Calculated properties

Ti$_2$HfSn [Cmcm, #63] by GGA-PBEsol → mean atomic volume 19 Å³ per atom
YGa [Cmcm, #63] by r²SCAN → mean atomic volume 24 Å³ per atom; vs lab value: volume 23.79 Å³/atom (diffraction)
GaAl$_2$As$_2$Sb [Pm, #6] by MACE-MPA-0 (machine-learned potential) → mean atomic volume 25 Å³ per atom
Mg$_3$PBr$_3$ [Pm$\bar{3}$m, #221] by GGA-PBEsol → mean atomic volume 22 Å³ per atom
CaAuZn$_2$Si [I4mm, #107] by r2SCAN+SOC → mean atomic volume 19 Å³ per atom
ZnCd$_2$Se$_3$ [P3m1, #156], -3% axial strain in the [0001] direction by r²SCAN → mean atomic volume 26 Å³ per atom
MgZnO2 [P-6m2], +1% biaxial strain in the (10-10) plane by PET-OMat-S+D3(BJ) (machine-learned potential) → mean atomic volume 11 Å³ per atom
CNb2 [P-3m1] by r²SCAN → mean atomic volume 14 Å³ per atom
Ca$_2$SnSe$_3$ [Immm, #71] by GGA-PBEsol → mean atomic volume 26 Å³ per atom
Y$_2$ZnGa [P4/mmm, #123] by MACE-MPA-0 (machine-learned potential) → mean atomic volume 23 Å³ per atom
Ca$_2$NiPtGa [Cm, #8] by GGA-PBEsol → mean atomic volume 20 Å³ per atom
Cu$_2$Sc$_2$SO$_3$ [Cm, #8] by SevenNet-0 (machine-learned potential) → mean atomic volume 14 Å³ per atom
Pb$_2$H$_2$O$_2$ClBr [P3m1, #156] by GGA-PBEsol → mean atomic volume 19 Å³ per atom
Cd$_3$MgS$_3$Te [R3m, #160] by r²SCAN → mean atomic volume 27 Å³ per atom
Au$_2$S [Pn$\bar{3}$m, #224], pressurized to 1 GPa by rMS-RPBEl → mean atomic volume 24 Å³ per atom; vs lab value: Au2S (Pn-3m) at ambient pressure: volume 21.09 Å³/atom (diffraction)
Rb$_2$KPdCl$_4$F$_2$ [C2/m, #12] by r²SCAN → mean atomic volume 26 Å³ per atom